Calculated properties

orthorhombic UWB4 (space group Cmmm), under biaxial strain of +3% in the (001) plane
functional: HSE
theoretical band gap Eg: 0.00 eV

tetragonal CuHg2GaTe4 (space group I-4)
functional: MACE-MPA-0 (machine-learned potential)
volume per atom: 32.6 Å³ per atom

triclinic C5H7N11O6 (space group P-1)
functional: DD-r²SCANH
theoretical direct band gap: 4.411 eV

trigonal K2RuF6 (space group P-3m1)
functional: GAM
net magnetization: 0.22 μB/atom

tetragonal TiTa5Al2 (space group P-4m2), at the lattice parameters of TiMo5Al2
functional: vdW-DF2
theoretical band gap Eg: 0.00 eV

hexagonal La6InSn2 (space group P-62m)
functional: HSE
electronic DOS in a window of about ±0.2 eV centered on the Fermi energy: 0.923 states/eV per atom

In2AlP3 (space group C2/m)
functional: SCAN+rVV10
volume per atom: 19.5 Å³ per atom

NiAs-type IrSn
functional: SCAN
electronic DOS in a window of about ±0.4 eV centered on the Fermi energy: 0.418 states/eV per atom

tetragonal MoCo4Ni3 (space group I4/mmm), 6 GPa
functional: vdW-DF2
electronic DOS in a window of about ±0.2 eV centered on the Fermi energy: 1.058 states/eV per atom
DOS spin polarization near EF: -34.13 %
maximum spin magnetic moment on a single atom: 0.811 Bohr magnetons

monoclinic ordered CaHf0.25Zr0.75S3 (space group Pm)
functional: MACE-MPA-0 (machine-learned potential)
lowest q = 0 optical phonon frequency ν_opt (minus sign if imaginary): 44.40 cm⁻¹

orthorhombic Ba2ZnBi2 (space group Ibam)
functional: HSE
volume per atom: 38.0 Å³ per atom
expt.: volume = 36.96 Å³/atom (200 K, diffraction)

CaMgO4 (space group P21/c), P-1 order with 67% unlike pairs
functional: GGA-PBEsol
volume per atom: 11.0 Å³ per atom